Q: What does CHGNet 0.3.0 (machine-learned potential) give for B1 BaTe?
A: The volume is 46.4 Å3/atom.
Experimentally, BaTe (Fm-3m) has a volume of 42.62 Å³/atom (diffraction).

Task: estimate the GFN1-xTB (tight binding) result for Al2AsP (P3m1) (m/n superlattice, m = 3, n = 3).
Answer: volume 21.5 Å3/atom

Q: What does PET-OMAD-S (machine-learned potential) give for PtAu (P4/mmm) (m/n superlattice, m = 1, n = 1)?
A: The volume is 15.9 Å3/atom.

Task: estimate the r²SCAN result for TaHfVC2 (R3m).
Answer: volume 12.5 Å3/atom

Task: estimate the GGA-PBEsol result for HfZr3C4 (Cmmm).
Answer: volume 12.6 Å3/atom

Task: estimate the CHGNet 0.3.0 (machine-learned potential) result for 4H-ZnSe.
Answer: volume 23.7 Å3/atom
Experiment gives ZnSe (F-43m) a volume of 22.55 Å³/atom (diffraction).

Q: What does GGA-PBEsol give for InB2P2As (I-4m2)?
A: The volume is 16.1 Å3/atom.

Task: estimate the PET-OMat-S (machine-learned potential) result for Mg2Cu2SnSb (P-4m2) (m/n superlattice, m = 1, n = 1).
Answer: volume 20.1 Å3/atom

Task: estimate the LDA result for rock salt HfN.
Answer: volume 11.1 Å3/atom
As measured, it has a volume of 11.53 Å³/atom (diffraction).

Q: What does PET-OMat-S (machine-learned potential) give for Sn2Pb2S2SeTe (Pm) (m/n superlattice, m = 4, n = 4)?
A: The volume is 30.2 Å3/atom.

Task: estimate the r²SCAN result for Hf2Zn (I4/mmm).
Answer: volume 19.5 Å3/atom

Q: What does MACE-MPA-0 (machine-learned potential) give for CoCuAs2P2 (P1) (4 + 4 superlattice) (remark: doubtful: it relaxed to a cell whose proportions differ from the given one's by over 8%)?
A: The volume is 15.9 Å3/atom.

Q: What does vdW-DF2 give for HfTiSiGe (Pmma) (m/n superlattice, m = 2, n = 2) (remark: doubtful: it relaxed to a cell whose proportions differ from the given one's by over 8%)?
A: The volume is 18.5 Å3/atom.

Q: What does optB88-vdW give for CdHgSe2 (P3m1) (2 + 2 superlattice)?
A: The volume is 29.4 Å3/atom.

Q: What does GGA-PBE give for ZrTiSi2N4O2 (P1) (m/n superlattice, m = 1, n = 1)?
A: The volume is 14.8 Å3/atom.

Q: What does revTPSS give for Ti2PdPtGeSi (P-4m2) (2 + 2 superlattice)?
A: The volume is 16.9 Å3/atom.